When orthorhombic Ti2V2C3 (Cmmm) is calculated with r²SCAN, the theoretical band gap Eg is 0.00 eV.
When hexagonal LaHSe (P-6m2) is calculated with r²SCANh, the theoretical band gap Eg is 2.86 eV.
We ran G0W0 with spin-orbit coupling on trigonal Ra6Zr2Ti3SnO18 (P-3m1) and found that its theoretical band gap Eg is 4.25 eV.
We ran an optimally tuned hybrid with spin-orbit coupling on rhombohedral CsLaS2 (R-3m) and found that its theoretical band gap Eg is 4.00 eV.
When orthorhombic RbKHg2Sb2Te5Se (Pmn2_1) is calculated with r²SCANh, the theoretical band gap Eg is 1.52 eV.
We ran DD-RSH-CAM on orthorhombic ScBO3 (Cmcm) and found that its theoretical band gap Eg is 7.79 eV.
We ran DD-r²SCANH with spin-orbit coupling on KHgSbTe3 (P21/c) and found that its theoretical band gap Eg is 1.69 eV.
When trigonal Dy2Ge6O2Se7 (P-3m1) is calculated with rev-vdW-DF2 (remark: 4f levels left out), the theoretical band gap Eg is 0.23 eV.
We ran HSE06 on tetragonal MgZnS2 (P-4m2) and found that its theoretical band gap Eg is 3.76 eV.
We ran r²SCAN+rVV10 on Y(O2)F (P-421m) and found that its theoretical band gap Eg is 3.90 eV.
We ran HSE06 on Tl2InGaTe4 (P42/mcm) and found that its theoretical band gap Eg is 0.90 eV. Experiment gives Tl2InGaTe4 (alloy, I4/mcm) a band gap of 0.88 eV (photocurrent spectrum).
When rhombohedral MnCN2 (R-3m) is calculated with HSE06, the theoretical band gap Eg is 3.33 eV. In experiments on it, the band gap is 3.4 eV (powder, 295 K, N K-edge X-ray emission and absorption).
We ran an optimally tuned hybrid with spin-orbit coupling on CuCd2AlTe4 (I-4) and found that its theoretical band gap Eg is 1.95 eV.
When rhombohedral YZnAsO (R-3m) is calculated with TASK, the theoretical band gap Eg is 1.87 eV. Measurements on YZnAsO (P4/nmm) find a band gap of 1.9 eV (optical).
We ran rev-vdW-DF2 on monoclinic BeCN2 (Cc) and found that its theoretical band gap Eg is 2.24 eV.
We ran HSE06+D3 on orthorhombic K2ZrO3 (Cmc2_1) and found that its theoretical band gap Eg is 5.49 eV.
We ran r²SCAN on monoclinic Li4VO4F (Cc) and found that its theoretical band gap Eg is 4.45 eV.
When cubic Ca3Hg3Sb4 (I-43d) is calculated with HSE06, the theoretical band gap Eg is 0.62 eV.
When tetragonal YOF (P4/nmm) is calculated with evGW0, the theoretical band gap Eg is 7.61 eV. Measurements on YOF (R-3m) find a band gap of 7.2 eV (powder).
We ran HSE06 on orthorhombic NaRuO3 (Pnma) and found that its theoretical band gap Eg is 1.37 eV.
When orthorhombic ZnAl3As3S (Pmn2_1) (start: r²SCAN) is calculated with GW (G0W0@r²SCAN), the theoretical band gap Eg is 2.83 eV.
We ran HSE06 on CdSb2Br2 (R-3m) and found that its theoretical band gap Eg is 1.31 eV.
When tetragonal Al2SiSe (I-42d) is calculated with HSE06, the theoretical band gap Eg is 1.78 eV.
When tetragonal KBa5Ru2H12OF (P4/m) is calculated with HSE06, the theoretical band gap Eg is 3.46 eV.
We ran r²SCAN on Si3O6I (C2/m) and found that its theoretical band gap Eg is 1.14 eV.
We ran HSE06 on monoclinic ZrTiO4 (P2/c) and found that its theoretical band gap Eg is 4.38 eV. In experiments on ZrTiO4 (alloy, Pbcn), the band gap is 3.65 eV (diffuse reflectance at room temperature).
We ran r²SCAN+rVV10 on triclinic Bi2OI4 (P-1) and found that its theoretical band gap Eg is 1.30 eV.
We ran HSE06 on trigonal Cd2SeS (P3m1) and found that its theoretical band gap Eg is 1.70 eV.
When orthorhombic Al4As2S3 (Pca2_1) is calculated with HSE06, the theoretical band gap Eg is 3.31 eV.
When triclinic Bi3NbO7 (P-1) is calculated with r²SCANh, the theoretical band gap Eg is 3.49 eV.
We ran HSE06 on orthorhombic Li2Ge2O5 (Imm2) and found that its theoretical band gap Eg is 4.60 eV.
When orthorhombic In5As3Se3 (Pmm2) is calculated with TASK, the theoretical band gap Eg is 1.06 eV.